Simulation summary

Compound  Symmetry  Theory  Remark  Result  expt.
BaMg$_{2}$RhH$_{8}$  P$\bar{3}$m1, #164  r2SCAN+rVV10  -  current spin polarization P (majority minus minority) 0.0 %; r.m.s. velocity on the Fermi surface 5.40 10⁵ m/s; min. plasma freq. over all directions 2.95 eV; ρλ product 30.6 10⁻¹⁶ Ω m²; resistivity–mean free path product along the most favorable axis 28.8 10⁻¹⁶ Ω m²; ρ$_{0λ}$ along the worst transport axis 31.6 10⁻¹⁶ Ω m²  -
LiCa$_{3}$NbN$_{4}$  C2/c, #15  r²SCAN  -  D$_{calc}$ 3.12 g cm⁻³; decomposition energy (negative if stable) 35 meV per atom; atomisation energy per atom 4.92 eV per atom  -
Ti$_{8}$In$_{4}$BN$_{3}$  P$\bar{3}$m1, #164  r2SCAN+rVV10  -  D$_{calc}$ 6.33 g cm⁻³; decomposition energy (negative if stable) 40 meV per atom; atomisation energy per atom 5.47 eV per atom; density of states at the Fermi level 0.57 per eV per atom  -
Y$_{2}$Zr$_{3}$O$_{9}$  P1, #1  r²SCAN  -  D$_{calc}$ 5.67 g cm⁻³; atomisation energy per atom 7.41 eV per atom  -
YCd$_{2}$InS$_{4}$  R$\bar{3}$m, #166  HSE  -  calculated bandgap energy 1.74 eV  -
rhodium vanadate  Cmmm, #65  r²SCAN  -  D$_{calc}$ 6.01 g cm⁻³; atomisation energy per atom 5.38 eV per atom; density of states at the Fermi level 0.39 per eV per atom  -
Li$_{6}$Al$_{2}$Sn  P$\bar{3}$m1, #164  r2SCAN, for the best-conducting or the mean polarisation  above a zero of ε1 at 1.02 eV that is too damped to count  lowest plasmon energy (best-conducting or mean polarization) 12.43 eV  -
Cu$_{3}$Sn  Pmmn, #59  a learned potential, quasi-harmonic to first order, on a structure that the potential relaxed and DFT didn't  -  MLIP-predicted CLTE at T = 300 K, averaged over the three axes 18.2 10⁻⁶/K; average Grüneisen parameter at 300 K from a machine-learning potential 2.34; thermal pressure coefficient αK_T at 300 K (MLIP) 6.65 MPa/K; α$_{a}$(300 K) from a machine-learned interatomic potential 16.3 10⁻⁶/K; linear thermal expansivity parallel to b at T = 300 K (machine-learned force field) 22.0 10⁻⁶/K; MLIP-predicted c-axis CTE at 300 K 16.3 10⁻⁶/K  linear thermal expansion coefficient 19 10⁻⁶/K (polycrystal, 293 K, push-rod dilatometry from -50 to 200 C), linear thermal expansion coefficient 19 10⁻⁶/K (orthorhombic Cu3Ti type)
MoI$_{4}$F$_{2}$  I4/mmm, #139  rev-vdW-DF2  -  cell volume per atom 31.9 A^3/atom  -
Y$_{2}$MgPd$_{2}$  P4/mbm, #127  r2SCAN, from the optical spectrum  -  Drude plasma frequency 3.90 eV  -
HfRe$_{2}$  Fd$\bar{3}$m, #227  r²SCAN  -  cell volume per atom 17.1 A^3/atom  -
GdIrH$_{2}$  Cmcm, #63  r²SCAN  -  ΔE$_{f}$ -0.72 eV per atom  -
Sr$_{4}$NiPdCu$_{2}$  Pmm2, #25  r²SCAN  -  D$_{calc}$ 4.88 g cm⁻³; decomposition energy (negative if stable) 49 meV per atom; atomisation energy per atom 3.13 eV per atom; density of states at the Fermi level 0.48 per eV per atom  -
ThMgAsN  P4/nmm  HSE  -  calculated bandgap energy 1.63 eV  -
Lu$_{2}$(O$_{2}$)F$_{4}$  P$\bar{1}$, #2  r²SCAN  without LO-TO splitting  maximum zone-center phonon frequency (no LO-TO splitting) 863 1/cm  -
Ag$_{2}$MnHfSe$_{4}$  Pm, #6  r2SCAN+rVV10  -  ΔE$_{f}$ -0.79 eV per atom  -
HgSbO$_{3}$  P$\bar{3}$1m, #162  an independent-particle absorption spectrum (r2SCAN, shifted to HSE06's gap)  -  Δn(589 nm) 0.639; RI at 589 nm 2.21; calculated absorption onset relative to the band gap 0.25 eV  -
Ag$_{3}$TaTe$_{4}$  P$\bar{4}$3m, #215  derived from a calculation of effective masses (r2SCAN on HSE06's structure, without spin-orbit coupling)  -  electron Fermi surface complexity factor 3.0  -
Li$_{3}$Al  I4/mmm, #139  GGA-PBEsol  -  cell volume per atom 16.6 A^3/atom  -
Ti$_{3}$AlH  Pm$\bar{3}$m, #221  r²SCAN  -  calculated bandgap energy 0.00 eV  -
AlB2-type ThAl$_{2}$  -  PBEsol, harmonic  -  minimum PBEsol ω$_{opt}$ at Γ (< 0 if imaginary) 148 1/cm; ω$_{max}$(Γ) (PBEsol, no NAC) 395 1/cm; PBEsol-calculated frequency of the lowest-lying cell-doubling phonon (negative for an unstable mode) 46 1/cm; PBEsol frequency of the most unstable phonon mode (negative, or 0 if no mode is unstable) 0 1/cm; upper edge of the PBEsol phonon spectrum 408 1/cm; average phonon frequency (PBEsol) 202 1/cm  -
strontium chloride  P4/nmm, #129  HSE  -  calculated direct band gap 6.05 eV; D$_{calc}$ 3.22 g cm⁻³; decomposition energy (negative if stable) 83 meV per atom  SrCl2 (Fm-3m): band gap 7.5 eV (Cl K and L2); SrCl2 (cubic, Fm-3m): density 3.052 g/cm³ (298 K)
CsScSn2O6  Immm  r2SCAN+rVV10  -  cell volume per atom 16.4 A^3/atom  -
rock-salt yttrium arsenide  Fm$\bar{3}$m, #225  PBEsol, Reuss's bound at 300 K  -  Reuss-averaged bulk modulus at 300 K (PBEsol) 80 GPa  -